DFT results

hexagonal FeI3O9 [P6_3], uniaxially strained by +0.8% along [0001] / optB88-vdW (remark: not the ground state; doubtful) / largest spin moment on one atom 3.921 μB; vs observed: unstrained FeI3O9 (P63): ordered moment 4.08 μB (for Fe, 1.6 K, neutron powder diffraction)
Pb3Hf2SnO9 [Cm] / DFT (r2SCAN) / density 9.754 g/cm³ / mean distance to the nearest neighbour 2.113 Å / lattice constant a 10.18 Å / lattice constant b 5.817 Å / lattice constant c 7.135 Å / β of the conventional cell 90.48 °
rhombohedral Hf2Zr2NbN5 (hafnium zirconium niobium nitride) [R-3m] / vdW-DF2 / volume 12.5 Å³ per atom
monoclinic HfPtSe4 (hafnium platinum selenide) [P2/m] / r2SCAN+D3(BJ) / electron effective mass 0.34 electron masses
cubic Pb2ZrSnO6 (lead zirconium tin oxide) [Fm-3m] / MACE-MPA-0 (machine-learned potential) / volume 14.4 Å³ per atom
monoclinic cadmium metastannate (CdSnO3) [C2/m] / DFT (PBEsol) / calculated band gap 0.62 eV; vs observed: CdSnO3 (Pnma): band gap 3.0 eV (powder)
CrF2 [P21/c], +0.75% uniaxial strain along [100] / LAK / electron effective mass 2.54 electron masses
monoclinic KNaFeF5 (potassium sodium iron fluoride) [C2/m] / PBE+U / largest spin moment on one atom 4.410 μB